orthorhombic CaSiN2, r²SCAN-relaxed geometry | an optimally tuned hybrid | theoretical smallest direct band-gap energy E_g,dir 5.34 eV; vs measured: optical gap = 4.16 eV (orthorhombic, approximate value, diffuse reflection spectrum)
orthorhombic perovskite NbAgO3 (space group Pbcm, orthorhombic) | vdW-DF3-opt2 | theoretical smallest direct band-gap energy E_g,dir 1.66 eV; vs measured: band gap = 2.8 eV (polycrystal, UV-vis absorption)
cubic CsPbCl3 (space group Pm-3m) | HSE06 | theoretical smallest direct band-gap energy E_g,dir 2.85 eV
cubic CoSe2 (space group Pa-3) | B3LYP | theoretical smallest direct band-gap energy E_g,dir 1.37 eV